Computed values

BaPtN [P42/mmc] / DFT-r2SCAN / density of states within about 0.2 eV of the Fermi level 0.283 states/eV per atom
Ca2NiAuIn4 [Amm2] / MACE-MPA-0 (machine-learned potential) / bulk modulus 49 GPa
intermetallic Sc2CuGa [P4/mmm, No. 123] / DFT-r2SCAN / calculated band gap 0.00 eV
Zr3N2 (zirconium nitride) [R-3m, No. 166], 3 GPa / DFT-r2SCAN / lattice constant a 3.248 Å / lattice constant c 23.55 Å / density 6.987 g/cm³ / mean distance to the nearest neighbour 2.287 Å / shortest distance from Zr to its first shell of neighbours 2.282 Å / longest distance from Zr to its first shell of neighbours 2.296 Å
AgAl2O3Cl [Cm, No. 8] / DFT-HSE06 / calculated band gap 3.30 eV
ordered Ga2SnTe0.5S0.5 [I-4, No. 82] / DFT-PBEsol / transverse speed of sound in a polycrystal 2.162 km/s / elastic Debye temperature 238.8 K
GaAs [I4mm] / DFT-r2SCAN (remark: without LO-TO splitting) / highest zone-center phonon frequency 234 cm-1; vs observed: GaAs (F-43m): highest zone-centre phonon = 269 cm⁻¹ (far-infrared ellipsometry)
In3AsS2Se4 [Cm, No. 8] / DFT (LDA) (remark: doubtful: the gap is so narrow that the bands may be inverted) / hole mass (harmonic mean over directions) 0.526 m_e
La4Lu2O9 [P3m1] / DFT-PBEsol (remark: doubtful) / mean electron effective mass 2.20 m_e
intermetallic TiNi2 [Fd-3m, No. 227], -1.6% [001] uniaxial strain / PBEsol+DMFT / calculated band gap 0.00 eV
BaTiS3 (barium titanium sulfide) [R-3c, No. 167] / DFT-HSE06 / calculated band gap 0.71 eV; vs observed: BaTiS3 (hexagonal room-temperature phase, P63cm): band gap = 0.3 eV (300 K, scanning tunnelling spectroscopy)
Ca6HfO8 [Fm-3m] / HSE06+BSE / binding energy of the lowest direct exciton 0.775 eV / energy of the lowest bright exciton 5.133 eV / refractive index at 589 nm with excitons 1.891
In2Te (indium telluride) [P-3m1, No. 164] / DFT-HSE06 / lowest optical phonon at the zone centre (negative if imaginary) 67.46 cm⁻¹
cherepanovite (RhAs) / optB88-vdW / volume 16.4 Å³/atom; vs observed: volume = 15.09 Å³/atom (diffraction)
Cu2Al2SO3 [Cm, No. 8] / DFT-HSE06 / calculated band gap 1.21 eV
Ti3S2O4 [C2/m, No. 12] / r2SCAN+rVV10 (remark: doubtful: it includes the strain energy of another functional's geometry) / formation energy -2.68 eV/atom
rock-salt GaN, +2% [001] uniaxial strain, lateral dimensions fixed / PBEsol+SOC / calculated band gap 0.34 eV; vs observed: unstrained GaN (P63mc): band gap = 3.36 eV (bulk)
Ga4SbAsBi2 [I-4] / DFT-PBEsol / transverse speed of sound in a polycrystal 2.046 km/s / elastic Debye temperature 222.2 K
Ti3Zr [Cmmm], on the lattice of Sc3Zr / DFT-PBEsol (remark: doubtful) / Drude plasma energy (mean over directions) 4.475 eV / resistivity times mean free path, ρλ (mean over directions) 7.220 10⁻¹⁶ Ω m²
LuScSe2 [R-3m] / DFT-r2SCAN / formation energy -1.80 eV/atom
Nb3B4 [Immm] / vdW-DF-cx / density of states within about 0.2 eV of the Fermi level 0.302 states/eV per atom
Mg7S2Se3Te2 [R3m, No. 160], +2% (0001) biaxial strain, out-of-plane dimension fixed / DFT-r2SCAN (remark: without LO-TO splitting) / highest zone-center phonon frequency 377 cm-1
cubic BaSnO3 / HSE06+BSE / refractive index at 589 nm with excitons 2.220; vs observed: refractive index = 2.2 (cubic perovskite, single crystal, at 400 nm)
ReSTe [P-6m2, No. 187] / DFT-PBEsol / density of states within about 0.2 eV of the Fermi level 0.899 states/eV per atom
Ca4BiTe2Cl [I4/mmm, No. 139] / PET-OMAD-S (machine-learned potential) / volume 30.5 Å³/atom
intermetallic Hf5Pd [P4/mmm, No. 123] / BLYP / volume 21.6 Å³/atom
AlSiCN [P3m1, No. 156], 2 GPa / DFT-r2SCAN / calculated band gap 3.88 eV
Cs2KAsF6 [Fm-3m, No. 225] / DFT-PBEsol (remark: without LO-TO splitting) / highest zone-center phonon frequency 474 cm-1
intermetallic NbPtCu [P-6m2, No. 187] / SCAN+rVV10 / density of states within about 0.2 eV of the Fermi level 0.585 states/eV per atom / mean Fermi velocity 5.534 10⁵ m/s
Ga3AlP2N2 [Cmm2] / DFT-PBEsol (remark: without LO-TO splitting) / highest zone-center phonon frequency 550 cm-1
Ni2AuSn [Fm-3m] / PBEsol+DMFT / largest lasting moment of a d shell in the paramagnet 0.062 μB / largest instantaneous moment of a d shell 0.946 μB / mass enhancement of the quasiparticles 1.341
intermetallic MgZrFe4 [F-43m, No. 216] / DFT (LDA) / calculated band gap 0.00 eV